compound, space group, theory, result, experiment
In11 La4 Ni6 Sr1, #65, DFT-r2SCAN, V/N 22.1 Å^3/atom, -
normal spinel MgIn2S4, -, HSEsol, V/N 21.9 Å^3/atom, volume 21.80 Å³/atom (diffraction)
O4 Ru1 Sr1, #88, the spin-polarised Bethe-Salpeter equation (on G0W0's levels from HSE06), lowest ligand-field (d→d) transition energy in the Bethe-Salpeter approach 1.40 eV, -
Ge4 Hf3 Pd4, #71, DFT-r2SCAN, shear modulus 71 GPa; tensile modulus 187 GPa, -
BaGa2GeS6, P1, r2SCANh, computed band gap 3.85 eV, "BaGa2GeS6 (alloy, R3): band gap 3.23 eV"
Ge2 Nb1, #180, DFT-r2SCAN, electrical resistivity due to phonon scattering at room temperature in the direction of highest conductivity (r²SCAN plus any spin-orbit coupling correction) 46.87 μΩ cm, -
ordered AlSb0.5As0.5, #115, "PBEsol, with HSE06's band energies", "acoustic-mode share of the resistance to electron transport, to the nearest 5 percent 10 %; electron momentum relaxation time 210 fs; electron mobility μe along the most favorable axis, from full electron–phonon matrix elements 1700 cm2/V·s; magnitude of the Seebeck coefficient at an electron concentration of 10¹⁸ cm⁻³ in that model 240 μV/K; conduction-band density-of-states mass from the HSE06 band structure 0.20 m0; μe ⊥ c (tetragonal, trigonal or hexagonal) 1700 cm2/V·s", -
Ba1 Po1, #225, DFT-HSE06, computed minimum direct band gap 2.58 eV; mass density 6.19 g/cm3; energy relative to the most stable decomposition products -269 meV per atom, density 6.3 g/cm³ (halite type)
Nb1 Pd1 Ti2, #123, r2SCAN+rVV10, computed band gap 0.00 eV, -
Al2 Ge1 S1, #122, DFT-r2SCAN, total magnetic moment per atom 0.00 μB per atom, -
Li3 Nb1 S4, #215, DFT-r2SCAN, "a-axis lattice thermal conductivity at room temperature (r2SCAN, phonon BTE) 2.34 W/(m·K); b-axis κl at room temperature obtained by solving the BTE with the r²SCAN functional 2.34 W/(m·K); c-axis lattice thermal conductivity at room temperature from the Boltzmann transport equation with r2SCAN 2.34 W/(m·K); phonon MFP at 50% of cumulative κL at room temperature from the Boltzmann transport equation with r2SCAN 30.4 nm; directionally averaged lattice thermal conductivity κl at room temperature for a monoisotopic composition (Peierls–Boltzmann equation, r2SCAN) 2.35 W/(m·K); four-phonon scattering fraction for heat-carrying modes at room temperature from the Boltzmann transport equation with r2SCAN 34.1 %", -
B1 K1 O8 P2 Pb1, #9, DFT-r2SCAN, shear modulus 18 GPa; tensile modulus 49 GPa, -